Computed values

With PBEsol, we obtain for BaCN<sub>2</sub> (space group P6<sub>3</sub>/mmc, no. 194) a formation energy from the elements of -0.8 eV/atom. In the lab, BaCN2 (phase not stated) shows a formation enthalpy of -63.6 kcal/mol, or -0.689 eV/atom (298 K).

Calculations on RhAs<sub>2</sub> (space group Pa-3, no. 205) (wavelength: 800, thickness: 10) with PBEsol yield a minimum plasma frequency over polarization directions of 3.60 eV and a hyperbolic bandwidth of 0.00 eV.

Calculations on CrNaRbO<sub>4</sub> (space group Cmcm, no. 63) with r2SCAN+rVV10 yield a formation energy from the elements of -2.1 eV/atom.

With r2SCAN, we obtain for MoSeS (space group Pm, no. 6) a formation energy from the elements of -0.9 eV/atom.

With HSE06, we obtain for InTlS<sub>2</sub>-III a calculated minimum direct energy gap of 1.98 eV. Experiment gives InTlS2 (layered, C2/c) a smallest direct gap of 2.58 eV (10 K, absorption and reflection spectroscopy).

Calculations on NbGaO<sub>4</sub> (space group C2/m, no. 12) (gap: G0W0) with the Bethe-Salpeter equation (on r2SCAN's bands) yield a BSE-calculated electron–hole binding energy of the lowest-lying spin-singlet exciton of 1.170 eV, an E(first bright exciton) − E(S<sub>1</sub>) of 364 meV, a splitting between the lowest singlet and the first non-dark singlet of 41 meV, a first bright exciton's total oscillator strength of 1.09 per nm³, an oscillator strength of the first bright exciton along its strongest polarization direction of 3.3 per nm³ and a singlet–triplet exchange splitting of the lowest exciton of 259.1 meV.

With r2SCAN, we obtain for 1T-TaS<sub>2</sub> a solar absorptance of a flat surface of 55 %, a plasmonic quality factor −ε<sub>1</sub>/ε<sub>2</sub> at 1550 nm of 3.03, a R(1550 nm) of 65 %, a polarization-dependent reflectance difference (1550 nm) of 79 points and a principal plasma energy ratio ħω_p,mid/ħω_p,max of 1.

Calculations on Cd<sub>3</sub>AgRbTe<sub>4</sub> (space group Cm, no. 8) with r2SCAN+rVV10 yield a V/N of 34 Å³/atom.

Calculations on AlLiCl<sub>4</sub> (space group Pc, no. 7) with r2SCAN+rVV10 yield a net spin moment of 0.0 μB/atom.

With r2SCAN, we obtain for KAg2As (space group I4/mmm) a net spin moment of 0.0 μB/atom.

With r2SCAN, we obtain for U<sub>5</sub>K<sub>8</sub>Cs<sub>2</sub>O<sub>20</sub> (space group C2/m, no. 12) a formation energy from the elements of -2.8 eV/atom.

Calculations on NaMg4Ag3Sb4 (space group P-42m) (temperature: 300) with Boltzmann equation in PET-MAD, on a structure that the potential relaxed and DFT didn't yield an off-diagonal fraction κ<sub>OD</sub>/κ<sub>L</sub> at 300 K (phonon Boltzmann transport, MLFF) of 24 %, a τ<sub>4ph</sub>⁻¹/τ<sub>tot</sub>⁻¹ for heat-carrying phonons at T = 300 K (machine-learned potential, Boltzmann equation) of 16 % and a cutoff MFP giving half of the total lattice thermal conductivity at 300 K by the BTE with a machine-learned force field of 7.2 nm.

Calculations on BeF<sub>2</sub> (space group P1, no. 1) with r2SCAN+rVV10 yield a density of 1.70 g/cm3, a signed distance to the hull of all other phases (positive above) of 29 meV atom⁻¹ and a cohesive energy per atom of 5.38 eV/atom. Experimentally, BeF2 (amorphous) has a density of 1.986 g/cm³ (298 K). Experimentally, BeF2 (cristobalite) has a cohesive energy of 4.94 eV per atom.

Calculations on Ag<sub>7</sub>Pd<sub>2</sub>Pr (space group P4/mmm, no. 123) with r2SCAN yield a G of 30 GPa and a modulus of elasticity in tension of 83 GPa.

Calculations on TlSeCN (space group Pbcm, no. 57) with r2SCAN+rVV10 yield a minimum optical phonon frequency at q = 0 of 28 cm⁻¹ and a top of the phonon spectrum at Γ with the LO–TO correction applied of 2079 cm⁻¹.

With r2SCAN, we obtain for Ti<sub>2</sub>YO<sub>5</sub>F (space group P2<sub>1</sub>/m, no. 11) a net spin moment of 0.0 μB/atom.

With r2SCAN+rVV10, we obtain for ThOS (space group P4/nmm, no. 129) a lowest optical phonon frequency of 95 cm⁻¹, a top of the phonon spectrum at Γ with the LO–TO correction applied of 585 cm⁻¹ and a summed width of the hyperbolic frequency windows of 336 cm⁻¹.

Calculations on Th<sub>3</sub>BiO<sub>2</sub>N<sub>2</sub> (space group P-4m2, no. 115) with r2SCAN yield a V/N of 20 Å³/atom.

With r2SCAN+rVV10, we obtain for NaCsTe (space group P4/nmm, no. 129) a calculated minimum direct energy gap of 2.69 eV.

Calculations on GaLiRb<sub>2</sub>F<sub>6</sub> (space group P4/mmm, no. 123) with r2SCAN yield a density of 4.29 g/cm3, a signed distance to the hull of all other phases (positive above) of 49 meV atom⁻¹ and a cohesive energy per atom of 4.17 eV/atom.

Calculations on K<sub>2</sub>TeI<sub>2</sub>Cl<sub>4</sub> (space group Pnnm, no. 58) with r2SCAN+rVV10 with independent particles and HSE06's gap, where absorption reaches 1 per μm yield an E(α = 1 μm⁻¹) of 2.49 eV.

Calculations on GeIr<sub>2</sub>Se<sub>2</sub>S (space group Pc, no. 7) with r2SCAN+rVV10 yield a calculated band gap of 0.1 eV.

With r2SCAN, we obtain for CdNa<sub>2</sub>O<sub>2</sub> (space group Pbcn, no. 60) a formation energy from the elements of -1.3 eV/atom.

With r2SCAN+rVV10, we obtain for PbS<sub>2</sub>C<sub>2</sub>N<sub>2</sub> (space group C2/c, no. 15) a net spin moment of 0.0 μB/atom.